DFT results

Compound, Space group, Method, Remark, Result, experiment
ordered Bi2Te0.5Se2.5, R-3m, r2SCAN+rVV10, -, E_f -0.39 eV atom⁻¹, -
GaAg2BO4, I-4, TASK, -, TASK-calculated energy separation between the lowest direct gap and the fundamental gap 0.34 eV, -
CaBe2N2, I4/mcm, HSE06, -, calculated minimum direct band gap 2.78 eV, -
AlBeB3O7(100) surface, C2221, r2SCAN, -, ionisation energy 7.96 eV, -
RuLa3SbSiO2Cl, P4/nmm, r2SCAN+rVV10, -, modulus of rigidity 36 GPa; modulus of elasticity 95 GPa, -
InHg3As3Se9, I222, HSE06, -, calculated VBM–CBM gap 2.29 eV, -
Ga2InZnAs3Te, Cmc21, r2SCAN, -, calculated minimum direct band gap 0.74 eV; calculated energy gap including spin-orbit interaction 0.63 eV, -
AgCsTe, R-3, r2SCAN+rVV10, -, E_f -0.72 eV atom⁻¹, -
AlZr3N, Cmcm, r2SCAN, -, bulk modulus B_0 146 GPa, -
Ta3Ca2KO10, P21/c, r2SCAN, -, mass per unit volume 6.19 g/cm³; ΔE vs. competing phases 26 meV atom⁻¹; cohesive energy per atom 6.76 eV atom⁻¹, -
Ta2HgS4, Pmm2, r2SCAN+rVV10, -, total magnetic moment per atom 0.00 Bohr magnetons per atom, -
LiSr8Cu3As7O32S, Pm, r2SCAN+U, -, E_f -2.19 eV atom⁻¹, -
SnTe3(100) surface, P21, r2SCAN, -, E_surf 0.15 J/m², -
Ta4Ir4Sr7KO24, P-1, r2SCAN, the magnetic order is undecided, maximum local magnetic moment 0.12 Bohr magnetons; μ_0M_s 0.02 T; unsigned degree of spin polarisation at E_F 62 %; ferromagnetic stabilization energy relative to the lowest competing magnetic order 3 meV per magnetic atom, -
WNa2O4, Cmcm, r2SCAN, -, volume per atom 15.0 Å³/atom, "WNa2O4 (Fd-3m): volume = 13.59 Å³/atom (298 K, diffraction)"
GeSi4As, R-3m, r2SCAN+D4, -, mass per unit volume 3.37 g/cm³; ΔE vs. competing phases 33 meV atom⁻¹, -
Te2Se, P63mc, HSE06, -, calculated minimum direct band gap 0.70 eV, -
Cu2CaO4, I41/a, r2SCAN, -, volume per atom 10.9 Å³/atom, -
defect pyrochlore TcPbO3, -, r2SCAN, -, total magnetic moment per atom 0.50 Bohr magnetons per atom, -
AgZnSn2As4, I-4, r2SCAN, -, volume per atom 26.1 Å³/atom, -
Ti3Sc3C4, P-3m1, r2SCAN, -, mass per unit volume 3.92 g/cm³; ΔE vs. competing phases 51 meV atom⁻¹; cohesive energy per atom 6.41 eV atom⁻¹; total density of states (TDOS) at E_F 0.41 per eV per atom, -
WTaCN, P-6, r2SCAN, -, modulus of rigidity 188 GPa; modulus of elasticity 475 GPa, -
Cu2KSi2(103) surface, I4/mmm, r2SCAN, -, E_surf 0.40 J/m², -
ordered Ga0.5Al0.5Sb, R3m, r2SCAN, -, calculated VBM–CBM gap 0.66 eV, -
Zn4Ba4Ge19(100) surface, I-43m, r2SCAN, -, E_surf 0.79 J/m², -
AlW2Ti2C3, P63/mmc, r2SCAN, -, bulk modulus B_0 253 GPa, -
AlNH3PO4(10-11) surface, P3, r2SCAN+D4, may be polar, E_surf 0.97 J/m², -
CdBi2GeS6, Pmn21, r2SCAN+rVV10, -, volume per atom 24.5 Å³/atom, -
Fe3W2Si, P63/mmc, r2SCAN, -, maximum local magnetic moment 2.45 Bohr magnetons; μ_0M_s 1.13 T; unsigned degree of spin polarisation at E_F 11 %; ferromagnetic stabilization energy relative to the lowest competing magnetic order 16 meV per magnetic atom, -
Li2O, Fm-3m, G0W0 with the Bethe-Salpeter equation (from r2SCAN), -, energy of the lowest-lying direct excitonic state at the G₀W₀+BSE level 7.71 eV; calculated exciton binding energy E_b accounted for in the optical band gap 1.01 eV, -
Al2Ag6Mg(01-12) surface, P-3m1, r2SCAN, -, workfunction 4.30 eV, -
Ta2W3Zn, P4/nmm, r2SCAN, -, mass per unit volume 16.50 g/cm³; cohesive energy per atom 6.86 eV atom⁻¹; total density of states (TDOS) at E_F 0.589 per eV per atom, -